Computed values

formula & space group & case & method & remark & result & experimental value \\
\hline
monoclinic Sm2Mn3Sb4S12 & C2/m, #12 & - & PBE0 & 4f moments left out & μ_spin(Mn) 4.36 μB & - \\
InAs & - & geometry optimized at the r²SCAN+rVV10 level & QSGW with the vertex & - & computed Eg (direct) 0.45 eV & band gap = 0.36 eV (cubic, 300 K) \\
spinel ZnGa2O4 & - & - & revPBE+D3 & - & orientation-averaged shear modulus G 77.3 GPa; effective isotropic Young modulus Y 202 GPa; aggregate Poisson's ratio 0.307; c11 238 GPa; c12 143 GPa; c13 143 GPa & Young's modulus = 227 GPa (polycrystal) \\
BaNd2CuO5 & P4/mbm & - & revPBE+D3 & 4f moments left out & μ_spin(Cu) 0.55 μB & - \\
chalcopyrite CdSiAs2 & - & r2SCAN-optimized structure & DFT-HSE06 & - & computed VBM–CBM gap 1.43 eV & band gap = 1.6 eV \\
trigonal BaCu2GeS4 & P3121, #152 & - & vdW-DF2 & - & volume per atom 25.3 A^3/atom & BaCu2GeS4 (P31): volume = 21.65 Å³/atom (diffraction) \\
chalcopyrite CuGaS2 & - & r2SCAN-optimized structure & DFT-PBEsol & on the structure from r²SCAN & optical permittivity ε_opt 8.73 & electronic permittivity = 6.15 (chalcopyrite) \\
Ti2CS & P63/mmc & - & SCAN & - & enthalpy of formation -1.43 eV atom⁻¹ & - \\
orthorhombic Cs2ZnSn3Se8 & P212121, #19 & - & PBE+D3 & - & volume per atom 32.2 A^3/atom & volume = 32.44 Å³/atom (293 K, diffraction) \\
layered perovskite Sr2TiO4 & - & - & HSEsol & - & optical permittivity ε_opt 4.25 & electronic permittivity = 4.5 (powder, infrared reflectivity fit) \\
orthorhombic TiOBr & Pmmn, #59 & - & optB88-vdW & - & magnetic moment per atom 0.00 μB per atom & - \\
monoclinic CuMnO2 & - & - & DFT-r2SCAN & - & orientation-averaged shear modulus G 45.1 GPa; effective isotropic Young modulus Y 121 GPa; aggregate Poisson's ratio 0.344; c11 129 GPa; c12 59.8 GPa; c13 91.0 GPa & - \\
cubic Sn2Ta2O7 & Fd-3m, #227 & - & vdW-DF-cx & - & enthalpy of formation -2.31 eV atom⁻¹ & - \\
monteponite (CdO) & - & - & DFT-HSE06 & - & volume per atom 13.0 A^3/atom & volume = 12.95 Å³/atom (diffraction) \\
HgIn2Te4 & I-42m & - & r²SCAN+D3 & - & volume per atom 35.1 A^3/atom & HgIn2Te4 (I-4): volume = 33.81 Å³/atom (diffraction) \\
PrH2 & Fm-3m & - & DFT-r2SCAN & - & enthalpy of formation -0.72 eV atom⁻¹ & formation enthalpy = -200 kJ/mol (single crystal, 298 K) \\
romarchite (SnO) & - & - & HSE06, corrected for spin-orbit coupling & - & computed VBM–CBM gap 0.74 eV & band gap = 0.7 eV \\
antifluorite Mg2Si & - & - & DFT-r2SCAN & of the electrons alone, at long wavelengths & refractive index n 3.52 & refractive index = 4 (at 550 nm, approximate value) \\
OsAl2 & I4/mmm & - & DFT-r2SCAN & - & cell parameter a 3.157 Å; unit cell dimension c 8.310 Å & a = 3.162, c = 8.302 Å (MoSi2 type) \\
orthorhombic Eu3In2P4 & Pnnm, #58 & - & DFT-r2SCAN & - & enthalpy of formation -1.05 eV atom⁻¹ & - \\
L12 Mn3Ir & - & - & r²SCAN+rVV10 & - & volume per atom 13.7 A^3/atom & - \\
monoclinic TlAsSe2 & P21/c, #14 & - & DFT-PBEsol & - & volume per atom 26.3 A^3/atom & volume = 27.29 Å³/atom (293 K, diffraction) \\
cubic NbFeSb & F-43m, #216 & - & DFT (LDA) & - & longitudinal velocity of sound 5.91 km s⁻¹; vT 3.17 km s⁻¹; Debye temperature TD 410 K & Debye temperature = 375 K (polycrystal, calorimetric, C/T vs T² fit below 11 K) \\
hexagonal ZrCl3 & P63/mcm, #193 & - & rVV10 & - & cell parameter a 6.313 Å; unit cell dimension c 6.096 Å & a = 6.384, c = 6.134 Å (powder, Guinier X-ray diffraction) \\
B2 TiNi & Pm-3m, #221 & - & revPBE & - & μ_spin(Ti) 0.00 μB; μ_spin(Ni) 0.00 μB & - \\
orthorhombic Fe4O5 & Cmcm, #63 & - & vdW-DF3-opt2 & - & enthalpy of formation -1.26 eV atom⁻¹ & - \\
monoclinic Bi2Mo3O12 & P21/c, #14 & - & DFT-HSE06 & - & enthalpy of formation -1.73 eV atom⁻¹ & - \\
monoclinic Cs2ZnGe3S8 & P21/c, #14 & - & vdW-DF2 & it relaxed far from the starting structure & cell parameter a 7.491 Å; lattice constant b 17.668 Å; unit cell dimension c 15.532 Å; interaxial angle β 124.45 ° & - \\
Cs2CuCl4 & Pnma & - & rev-vdW-DF2 & - & cell parameter a 9.727 Å; lattice constant b 7.529 Å; unit cell dimension c 12.236 Å & a = 9.753, b = 7.609, c = 12.394 Å (powder XRD, on the paper's own axes) \\
triclinic TlInP2Se6 & P-1, #2 & geometry optimized at the r²SCAN+rVV10 level & G0W0 from r²SCAN, plus r²SCAN's shift by spin-orbit coupling & - & computed Eg (direct) 2.55 eV & - \\
diopside (CaMgSi2O6) & - & - & revPBE+D3 & - & enthalpy of formation -2.94 eV atom⁻¹ & formation enthalpy = -3200.5 kJ/mol (diopside, 298 K) \\
cubic USi3 & Pm-3m, #221 & - & HSE06+D3 & - & cell parameter a 3.946 Å & a = 4.034 Å (L12 type) \\